Within SevenNet-0 (machine-learned potential), KScTi₂O₆ (#121) is found to have a lowest optical-branch frequency at the BZ center (negative for an imaginary mode) of -206.1 cm⁻¹.
Ge₂Ga₂S₅ (#164) was studied in LDA, where its lowest optical-branch frequency at the BZ center (negative for an imaginary mode) equals -80.16 cm⁻¹.
Within PBE, cubic SrTiO3 (Pm-3m) (on the lattice of CaTiO3) is found to have a lowest optical-branch frequency at the BZ center (negative for an imaginary mode) of 54.66 cm⁻¹, a mean electronic dielectric constant ε∞ of 6.251, a direction-averaged n(0) of 2.500 and a Δn (ne − no) of 0.000. Experimentally, unstrained SrTiO3 (Pm-3m) has an electronic permittivity of 5.8 (powder, infrared reflectivity fit) and a refractive index of 2.49 (average index). Experimentally, unstrained SrTiO3 (phase not stated) has a size of the birefringence of 0.0024 (single crystal, fully 18O-substituted, approximate low-temperature maximum, under 1.40 kV/cm along [110], rotating analyzer).
Within PBE+D3(BJ), TaSnS4 (P-6m2) is found to have a lowest optical-branch frequency at the BZ center (negative for an imaginary mode) of -25.79 cm⁻¹.
Zr₃Si₃N₈ (#6) was studied in PET-OMat-S (machine-learned potential), where its lowest optical-branch frequency at the BZ center (negative for an imaginary mode) equals -86.61 cm⁻¹.
Within PET-OMat-S (machine-learned potential), Fe5Co3Mn2 (P4/mmm) is found to have a lowest optical-branch frequency at the BZ center (negative for an imaginary mode) of 86.64 cm⁻¹.
Sc₃AlO₆ (#155) was studied in SevenNet-l3i5 (machine-learned potential), where its lowest optical-branch frequency at the BZ center (negative for an imaginary mode) equals 144.1 cm⁻¹.
Within PET-MAD-S 1.6 (machine-learned potential), ordered Ge₀.₇₅Sn₀.₂₅ (#156) is found to have a lowest optical-branch frequency at the BZ center (negative for an imaginary mode) of 52.23 cm⁻¹.